formula, symmetry, system, functional, result, measured
MgCoBO4, Ccc2, -, DFT-r2SCAN, net spin moment 0.00 μB/atom, -
B4NSb3, Pmm2, -, PET-MAD-S 1.6+D3(BJ) (machine-learned potential), mean atomic volume 14.6 Å³/atom, -
2H delafossite CuAlO2, -, "biaxial ε_∥ = -1.2%, (0001) plane", DFT-PBEsol, cell length a 2.816 angstrom; unit-cell edge length c 11.33 angstrom; ρ_calc 5.229 g/cc; avg. NN distance r_NN 1.867 angstrom; shortest center-to-vertex distance in the Cu coordination polyhedron 1.857 angstrom; maximum distance from Cu to its first-shell neighbors 1.857 angstrom, "unstrained CuAlO2 (delafossite, 2H, P63/mmc): a = 2.863, c = 11.314 Å; unstrained CuAlO2 (delafossite, R-3m): density = 5.06 g/cm³"
rock-salt TiN, Fm-3m, +1.5% axial strain in the [001] direction, MEAM (force field), mean atomic volume 9.6 Å³/atom, unstrained TiN (Fm-3m): volume = 9.49 Å³/atom (diffraction)
H2Sb2ZrO6, P-3m1, -, DFT-HSE06, calculated direct band gap 4.979 eV, -
Ba2LiScO4, P4/mmm, -, RPBE, calculated direct band gap 2.136 eV, -
AgAuCl2, P3m1, -, PBE+D3(BJ), ρ_calc 6.674 g/cc; avg. NN distance r_NN 2.616 angstrom; cell length a 4.031 angstrom; unit-cell edge length c 13.29 angstrom; average nearest-neighbor distance at the 4-coordinate Cl site 2.676 angstrom, -
Hf5C2N3, R-3m, -, DFT (LDA), density of states within about 0.2 eV of the Fermi energy 0.225 states/eV per atom, -
CSi7, R3, -1.5% axial strain in the [11-20] direction, MEAM (force field), E_strain -17.86 meV atom⁻¹; uniaxial stress σ (positive in tension) -2.349 GPa, -
ordered PbS0.2Te0.8, I4/mmm, -, GFN1-xTB (tight binding), polycrystalline shear modulus in the Voigt-Reuss-Hill approximation 43.30 GPa; polycrystalline Young's modulus (Hill) 112.4 GPa; elastic tensor component C11 140.3 GPa; elastic tensor component C12 118.6 GPa; elastic tensor component C13 3.75 GPa; elastic tensor component C33 306.8 GPa, -
Ta3VSe8, P3m1, -, HSEsol, max. atomic spin moment m_s 1.243 μB, -
BaSr2Ti3O9, P-3m1, -, DFT-PBEsol, bulk modulus 183 GPa, -